Calculated properties

PBEsol predicts that magnesium iridium silicide (MgIr2Si2) (space group I4/mmm) has a volume of 16 Å³ per atom.

r²SCAN+rVV10 gives NaTaSeF4 (space group Pm) a volume of 18 Å³ per atom.

r2SCAN gives intermetallic Tl2Bi (space group P-62m) a volume of 33 Å³ per atom.

r²SCAN+rVV10 gives CsCl-type LiPb a volume of 22 Å³ per atom. In the lab, LiPb (Pm-3m) shows a volume of 21.84 Å³/atom (diffraction).

r2SCAN gives potassium iridium phosphide (KIr2P2) (space group I4/mmm) a volume of 20 Å³ per atom.

r²SCAN+rVV10 gives h-ZrRuP a volume of 15 Å³ per atom.

r2SCAN predicts that calcium aluminum fluoride (CaAlF5) (space group P21/m) has a volume of 13 Å³ per atom. Experimentally, CaAlF5 (C2/c) has a volume of 13.09 Å³/atom (diffraction).

vdW-DF-cx predicts that ScSeI (space group Pmmn) has a volume of 30 Å³ per atom.

PBEsol gives thorium silver antimonide (Th2AgSb3) (space group P-4m2) a volume of 28 Å³ per atom.

r2SCAN predicts that CuAu-type CuInS2 has a volume of 21 Å³ per atom. When CuInS2 (I-42d) is measured, the volume is 21.22 Å³/atom (diffraction).

r2SCAN predicts that Cs2PdCl4F (space group Amm2) has a volume of 31 Å³ per atom.

r2SCAN gives scandium ruthenium boride (ScRuB2) (space group Pnma) a volume of 11 Å³ per atom.

rev-vdW-DF2 gives scandium aluminum selenide (ScAlSe3) (space group C2/m) a volume of 25 Å³ per atom.

r2SCAN gives intermetallic LiYCu2Al2 (space group Cmmm) a volume of 16 Å³ per atom.

r²SCAN+rVV10 gives BeC2N3 (space group C2/m) a volume of 12 Å³ per atom.

r²SCAN+rVV10 gives cesium silver chloride (CsAgCl3) (space group I4/mmm) a volume of 27 Å³ per atom. When it is measured, the volume is 28.23 Å³/atom (diffraction).

optB86b-vdW predicts that ZnGe2P2Se2 (space group Pm) has a volume of 23 Å³ per atom.

r2SCAN predicts that La3Th (space group R-3m) has a volume of 35 Å³ per atom.

r2SCAN gives intermetallic Pd4Be3 (space group I4/mmm) a volume of 12 Å³ per atom.

r²SCAN+rVV10 predicts that KAu(SH)2 (space group C2) has a volume of 22 Å³ per atom.

PBEsol gives lithium titanium nitride (Li2Ti4N5) (space group P-3m1) a volume of 9 Å³ per atom.

HSE06+D3 gives InSeI (space group R3m) a volume of 33 Å³ per atom. As measured, InSeI (I41/a) has a volume of 36.45 Å³/atom (diffraction).

PBEsol predicts that holmium magnesium titanium oxide (Ho2MgTiO6) (space group P21/c) has a volume of 11 Å³ per atom.

r2SCAN gives InGaSiO4 (space group P63) (no spin) a volume of 15 Å³ per atom.